r²SCAN gives Pd8In (space group I4/mmm) a N(E) within ~0.4 eV of EF of 1.056 states/eV per atom, a shear modulus (VRH average) of 47.55 GPa, a Hill-averaged Young's modulus of 130.8 GPa, a C11 of 259.2 GPa, a C12 of 108.4 GPa and a C13 of 158.5 GPa.
r²SCAN predicts that a (100)-oriented surface of Ag7Cu2 (space group C2/m) (13.0 Å thick) has a surface energy of 1.26 J m⁻².
PBEsol gives BeZnTe2 (space group Pmc21) a compression modulus of 55 GPa.
r²SCAN gives a (110)-oriented surface of TiNb3 (space group Fm-3m) (18.4 Å thick) a surface energy of 2.10 J m⁻².
HSE06 gives the (001) surface of Pb2SeTe (space group P4/nmm) (12.6 Å film) a calculated direct band gap of 1.092 eV. Measurements on bulk PbSe0.5Te0.5 (alloy, Fm-3m) find a band gap of 0.3 eV (300 K, optical gap).
PET-OMat-S (machine-learned potential) gives K2MnI6 (space group Fm-3m) a shear modulus (VRH average) of 3.89 GPa, a Hill-averaged Young's modulus of 10.39 GPa, a C11 of 13.90 GPa, a C12 of 8.76 GPa, a C44 of 5.15 GPa and a largest normal-mode wavenumber at the simulation cell's Brillouin-zone center of 204.3 cm^-1.
HSE06 predicts that a (101)-oriented surface of ZrBi (space group P4/nmm) (13.4 Å thick) has a workfunction of 3.42 eV.
r²SCAN predicts that the point defect Ge_{Al} in CoAl2 (space group P4/mmm) (substitution level 1/16) has a ΔE_sub of 0.64 eV.